Computed values

* MoTi4N5 (space group R-3m), (0001) plane strained biaxially by +1%: PBE (remark: doubtful) DOS near E_F (about ±0.2 eV) 0.450 states/eV per atom, strain-induced change in total energy 3.014 meV/atom
* CaSrAsI (space group Pmm2): PBEsol lowest zone-center optical phonon frequency (negative if imaginary) 28.41 cm⁻¹
* GeSi2O6 (space group C2), -1% uniaxial deformation along [100]: PBE0@PBE theoretical VBM–CBM gap 7.10 eV
* LaScY2O6 (space group R3): PBE θ_D from elastic constants 445.9 K
* Co6ZrGe3Si3 (space group P-6m2): PBEsol unit cell dimension a 4.919 Å, cell length c 7.609 Å, ρ 7.781 g/cc, mean NN distance 2.378 Å, shortest Co–neighbor distance in the first coordination shell 2.339 Å, maximum first-shell Co–neighbour separation r_max 2.550 Å
* Nb2SiC (space group P4/mmm), (001) plane strained biaxially by -2%: PBEsol volume per atom 13.4 Å³ per atom
* InGa5Se4S2 (space group Cm), +2.4% biaxial strain in the (100) plane: MACE-MPA-0+D3(BJ) (machine-learned potential) volume per atom 25.0 Å³ per atom
* Co (space group Fm-3m): PBE volume per atom 11.0 Å³ per atom [experiment: volume 11.17 Å³/atom (diffraction)]